monoclinic Ag$_3$AsS$_2$Te$_2$ (C2) was studied in DFT (r2SCAN), where its volume equals 25.7 Å³ per atom.
Within DFT-PBEsol, HfZrMoAu (F-43m) is found to have a volume of 18.3 Å³ per atom.
Within DFT-PBEsol, rhombohedral B$_2$PSb (R3m) is found to have a volume of 14.6 Å³ per atom.
Co2MoSi3 (P-4m2) was studied in DFT-PBEsol, where its volume equals 13.3 Å³ per atom.
SbS2 (C2/m) was studied in SCAN+rVV10, where its volume equals 23.2 Å³ per atom.
tetragonal LiCuGa$_2$Se$_4$ (I-4) was studied in rev-vdW-DF2, where its volume equals 23.1 Å³ per atom.
Within DFT (r2SCAN), tetragonal LiCdPTe$_4$ (I-4) is found to have a volume of 34.2 Å³ per atom.
orthorhombic Cs$_2$Ag$_2$HfSe$_4$ (C222) was studied in DFT-PBEsol, where its volume equals 30.4 Å³ per atom.
Within DFT (LDA), monoclinic Cu$_2$HgGeS$_2$Se$_2$ (C2) is found to have a volume of 20.5 Å³ per atom.
Within DFT (r2SCAN), cubic Sr$_6$GeO$_8$ (Fm-3m) is found to have a volume of 16.8 Å³ per atom.
Within DFT-PBEsol, tetragonal V$_3$Mo$_5$ (P4/mmm) (-1.5% biaxial strain parallel to (001)) is found to have a volume of 14.1 Å³ per atom.
tetragonal HfZr$_2$Ru$_3$ (P4/mmm) (-4.5% axial strain in the [001] direction) was studied in AM05, where its volume equals 16.4 Å³ per atom.
tetragonal TeO$_2$ (P4$_2$/mbc) was studied in CHGNet 0.3.0+D3(BJ) (machine-learned potential) (remark: doubtful: it relaxed to a cell whose proportions differ from the given one's by over 8%), where its volume equals 14.7 Å³ per atom. As measured, TeO2 (P41212) has a volume of 14.70 Å³/atom (diffraction).
Within DFT (r2SCAN), InGa5P6 (R3) is found to have a volume of 21.1 Å³ per atom.
rhombohedral NaYSSe (R3m) was studied in WC, where its volume equals 23.5 Å³ per atom.
cubic IrGe (P2$_1$3) was studied in DFT-PBEsol, where its volume equals 14.4 Å³ per atom. Measurements on IrGe (Pnma) find a volume of 15.37 Å³/atom (diffraction).